Ag2TaNbO6 [R-3], +1% uniaxial strain along [0001] by optB88-vdW => hole conductivity effective mass (directional harmonic mean) 1.724 m_e
VWP2Cl2 [P-6m2] by PBE+D3(BJ) => formation energy from the elements -0.06 eV per atom
orthorhombic ErEu2Rh [Pnma] by PBE+U => formation energy from the elements -0.33 eV per atom
trigonal MgZnSe2 [P3m1], under biaxial strain of +1.6% in the (0001) plane, other dimensions fixed by DFT (PBEsol) => static relative permittivity 9.2
trigonal Cd2SSe [P3m1], pressure: 1 GPa by DFT (PBEsol) => lowest optical-branch frequency at the BZ center (negative for an imaginary mode) 36.23 cm-1
SnZnSe2 [R-3m] by PET-OMat-S (machine-learned potential) => Hill shear modulus 16.07 GPa, aggregate Young's modulus Y (VRH) 43.97 GPa, elastic constant C11 75.30 GPa, elastic constant C12 48.02 GPa, elastic constant C13 42.35 GPa, elastic constant C33 85.06 GPa
orthorhombic TiNbO4 [Pca2_1], ε_biax = -3.6% in the (100) plane by DFT (r2SCAN) => average DOS within approximately ±0.4 eV of the Fermi level 0.390 states/eV per atom, electron spin polarization in an energy window around E_F 62.63 %, largest atomic spin magnetic moment 0.445 μ_B
hcp Cd [P6_3/mmc], pressure: 6 GPa by DFT (r2SCAN) (remark: without LO-TO splitting) => highest Γ-point phonon frequency 127 cm-1
cubic Ba2YNbO6 [Fm-3m], under biaxial strain of +2% in the (111) plane, other dimensions fixed by DFT (LDA) => calculated min. direct gap 2.854 eV; vs experimental value: unstrained Ba2YNbO6 (Fm-3m): band gap 3.8 eV (powder, diffuse reflectance)
tetragonal Bi2Se2Te [I-4m2] by DFT (PBEsol) => mass density 6.595 g/cm^3, average nearest-neighbor distance ⟨d_NN⟩ 2.870 Å, a-axis lattice constant 4.381 Å, lattice constant c 18.45 Å, average Bi-site bond length (first coordination sphere) 2.932 Å; vs experimental value: Bi2Se2Te (skippenite, R-3m): density 7.94 g/cm³ (calculated from X-ray cell)
orthorhombic IrCo3 [Pmm2] by DFT (r2SCAN) => magnetic moment 1.53 μB/atom
Al2S3 [R-3], on the lattice of Cr2S3 by DFT (r2SCAN) (remark: without LO-TO splitting) => highest Γ-point phonon frequency 466 cm-1
monoclinic CrPdOSe [Pm], [100] axis strained by +3%, remaining dimensions unchanged by DFT (LDA) => magnetic moment 0.00 μB/atom
ScTaO4 [Cmmm] by DFT (PBEsol) => volume 11.8 Å^3/atom
trigonal Mg3Zn3TeS2Se3 [P31m] by GLLB-SC => calculated min. direct gap 2.864 eV
Ca3MnO4 [C2/m] by PET-OMat-S+D3(BJ) (machine-learned potential) => volume 13.1 Å^3/atom
tetragonal Sr3HfTi2O9 [P4/mmm], sheared by +4.5% between the [100] and [001] axes by DFT (PBE) => minimum first-shell coordination distance d_min of Hf 2.014 Å, longest Hf bond length in the first coordination shell 2.110 Å
MoS2, 2D form, strained -1.6% along both in-plane axes by REBO (force field) => lowest optical-branch frequency at the BZ center (negative for an imaginary mode) 282.5 cm-1
Sc3C2I [P-3m1] by PET-OMAD-S (machine-learned potential) => volume 16.4 Å^3/atom
trigonal Hg3S2Se [P-3m1], at the lattice parameters of Pb3S2Se by DFT (PBEsol) => lowest optical-branch frequency at the BZ center (negative for an imaginary mode) -164.5 cm-1
CoFe [P-6m2], +4.5% shear strain between [0001] and [11-20] by DFT (PBE) (remark: not the ground state) => calculated energy band gap 0.00 eV; vs experimental value: unstrained CoFe (phase not stated): band gap 0 eV (metallic, no gap)
cubic Li2InPb [Fm-3m], ε_biax = +1% in the (001) plane by DFT (r2SCAN) => strain energy per atom 0.539 meV/atom, half-trace of the in-plane stress tensor (compression negative) 0.432 GPa
tetragonal Ti2NbC2N [I4mm], -1.5% uniaxial strain parallel to [100] by DFT (PBEsol) => calculated energy band gap 0.00 eV
rock-salt LaP by PBE+D4 => volume 27.1 Å^3/atom; vs experimental value: volume 27.34 Å³/atom (diffraction)